| crystal | symmetry | functional | remark | result | measured |
|---|---|---|---|---|---|
| ReCrCs₄P₄ | C2/m, #12 | r²SCAN+rVV10 | the magnetic order is undecided | site magnetic moment (max.) 2.36 μB; magnetization 0.08 T; absolute spin polarisation at the Fermi level 72 %; energy gain of the FM state over the most stable alternative spin configuration -0.3 meV per magnetic atom | - |
| LaKTeS | R3̄m, #166 | HSE06 with spin-orbit coupling | - | Eg (HSE06+SOC) 1.63 eV; VBM spin splitting (HSE06) 0.000 meV; VBM Rashba splitting coefficient calculated with HSE06 0.00 eV Å; conduction-band-edge spin splitting calculated with HSE06 0.000 meV; Rashba parameter at the conduction band minimum (HSE06) 0.00 eV Å; valley splitting energy at the top of the valence band with the HSE06 hybrid functional 0.000 meV | - |
| Cu₂CaO₃ | Pmmn, #59 | r2SCAN | - | calculated direct band gap 1.20 eV | - |
| V₂CN | P6₃/mmc, #194 | r2SCAN | - | ρ_calc 6.01 g/cm^3; cohesive energy of the solid 6.35 eV atom⁻¹; electronic density of states at the Fermi level N(EF) 0.46 per eV per atom | - |
| GaEu | Cmcm, #63 | PBE | - | average volume per atom 27 Å³/atom | GaEu (P-1): volume = 27.53 Å³/atom (diffraction) |
| Hg₂NaRbCl₆ | Pmn2₁, #31 | r²SCAN+rVV10 | - | net magnetic moment μ 0.0 μB per atom | - |
| PtNiY₂O₆ | P2₁/c, #14 | PBE | - | ρ_calc 7.52 g/cm^3; decomposition energy ΔEd (compound minus competing phases) 73 meV/atom; cohesive energy of the solid 5.84 eV atom⁻¹ | - |
| ScIn5 | Fmmm | r2SCAN | - | rigidity modulus 20 GPa; Young's modulus 54 GPa | - |
| KCa2CuO2Cl3 | Pmma | r2SCAN | - | calculated bandgap 0.8 eV | - |
| Be₂NbH₉ | P1, #1 | PBE0 | - | average volume per atom 8 Å³/atom | - |
| LiRh2Al3 | P-3m1 | the RPA on formation and cohesion (on PBEsol's orbitals) | - | compound formation energy from RPA total energies -0.82 eV atom⁻¹; atomisation energy per atom within the random phase approximation (RPA) 4.47 eV atom⁻¹ | - |
| Al₂PdMg | Cmcm, #63 | r2SCAN | - | rigidity modulus 42 GPa; Young's modulus 109 GPa | - |
| phosphorus oxynitride (PON) | R32, #155 | PBE | - | average volume per atom 14 Å³/atom | - |
| MnOF₂ | P4/mbm, #127 | r²SCAN+U | - | ρ_calc 3.52 g/cm^3; electronic density of states at the Fermi level N(EF) 0.342 per eV per atom | - |
| PtSc₂ | I4/mcm, #140 | PBE | - | net magnetic moment μ 0.0 μB per atom | - |
| rhombohedral bismuth triiodide | R3̄, #148 | r²SCAN+D4 | - | formation energy per atom -0.5 eV atom⁻¹ | formation enthalpy = -150 kJ/mol (298 K) |